First-principles data

compound; symmetry; system; functional; remark; result; measured
antifluorite magnesium silicide; -; Zr_Mg, 6.25% Zr doping; HSE06; doubtful: the moment doesn't fit the electron count, so bands are partly filled on this k-mesh; "computed largest energy gap near the Fermi level 0.505 eV; computed gap between the highest occupied and lowest unoccupied levels 0.000 eV; net spin magnetisation per cell 0.750 μB; max. atomic spin moment m_s 0.315 μB"; undoped Mg2Si (antifluorite, Fm-3m): band gap = 0.77 eV (0 K, indirect)
Hg2TeBr3; P2_1/c; In_Hg (4-fold site), 12.5% In doping; HSE06+D3(BJ); -; "computed largest energy gap near the Fermi level 1.695 eV; computed gap between the highest occupied and lowest unoccupied levels 0.000 eV"; undoped Hg2TeBr3 (P21/c): band gap = 2.03 eV (optical absorption edge)
MoSTe; -; Sb_Mo (8-fold site) in a sheet, 1 of 12 replaced; HSE06; doubtful; "computed largest energy gap near the Fermi level 0.625 eV; computed gap between the highest occupied and lowest unoccupied levels 0.625 eV"; -
wurtzite cadmium telluride; P6_3mc; Be_Cd, 1 of 18 replaced; SCAN+rVV10; -; "computed largest energy gap near the Fermi level 1.036 eV; computed gap between the highest occupied and lowest unoccupied levels 1.036 eV"; CdTe (P63mc): band gap = 1.47 eV (film, UV-Vis absorption)
scandium(III) sulfide (Sc2S3); Fddd; La_Sc (site 2 of 2), 6.25% La doping; HSE06; -; "computed largest energy gap near the Fermi level 2.083 eV; computed gap between the highest occupied and lowest unoccupied levels 2.083 eV"; undoped Sc2S3 (Fddd): band gap = 2.8 eV
Tl6SI4; P4/mnc; Cd_Tl (site 1 of 2), 1 of 24 replaced; r2SCAN; -; "computed largest energy gap near the Fermi level 0.925 eV; computed gap between the highest occupied and lowest unoccupied levels 0.518 eV"; undoped Tl6SI4 (P4/mnc): band gap = 2.04 eV
ordered Ge0.75Si0.25; C2; Ga_Si (next to 3 Ge and 1 Si), 1 of 6 replaced; OFR2; -; "computed largest energy gap near the Fermi level 0.653 eV; computed gap between the highest occupied and lowest unoccupied levels 0.000 eV"; -
LiC2HO2; P-1; N_O (site 2 of 2), 1 of 16 replaced; DD-r2SCANH; -; "computed largest energy gap near the Fermi level 6.120 eV; computed gap between the highest occupied and lowest unoccupied levels 6.120 eV; net spin magnetisation per cell 1 μB; max. atomic spin moment m_s 0.662 μB"; -